{"formula": "SiC", "sg": "No. 194", "xc": "GFN1-xTB (tight binding)", "volume [Å³ per atom]": 15, "experiment": "SiC (R3m): volume = 10.35 Å³/atom (diffraction)"}